First-principles data

## orthorhombic NbO₄Ti in Cmmm
PET-OMat-S (machine-learned potential) results
cell volume per atom: 11.5 Å³ per atom

## delafossite CuInO2 in R-3m
PET-OMAD-S+D3(BJ) (machine-learned potential) results
cell volume per atom: 13.4 Å³ per atom
experiment: volume = 13.60 Å³/atom (diffraction)

## scheelite-type CaO₄Se
GGA-PBE results
cell volume per atom: 13.0 Å³ per atom

## cubic Li₃S₄V in P4̄3m
GGA-PBEsol results
cell volume per atom: 26.0 Å³ per atom